{"compound": "Sr2ZrHfO6", "space_group": "P4/mcc", "method": "MACE-MPA-0 (machine-learned potential)", "volume [Å³/atom]": 14.2}
{"compound": "PbSi5Ge6", "space_group": "P-4m2", "method": "GFN1-xTB (tight binding)", "volume [Å³/atom]": 24.5}
{"compound": "wurtzite gallium nitride", "system": "+1% biaxial strain in the (0001) plane", "method": "GFN1-xTB (tight binding)", "volume [Å³/atom]": 13.2, "expt.": "unstrained GaN (P63mc): volume 11.52 Å³/atom (diffraction)"}
{"compound": "Pb3S2Se", "space_group": "P-3m1", "system": "+1.5% uniaxial strain along [11-20]", "method": "GGA-PBEsol", "volume [Å³/atom]": 26.7}
{"compound": "PbSn2Se3", "space_group": "P-3m1", "system": "-3% uniaxial strain along [0001]", "method": "GGA-PBEsol", "volume [Å³/atom]": 26.7}
{"compound": "ZrTiNbN3", "space_group": "P3m1", "method": "GGA-PBEsol", "volume [Å³/atom]": 10.5}
{"compound": "Hg2Zn4Se3Te3", "space_group": "P3m1", "method": "RPBE+D4+SOC", "volume [Å³/atom]": 27.2}
{"compound": "Ni2GaSb", "space_group": "Pmn2_1", "system": "+2.4% biaxial strain in the (001) plane", "method": "GGA-PBEsol", "volume [Å³/atom]": 14.8}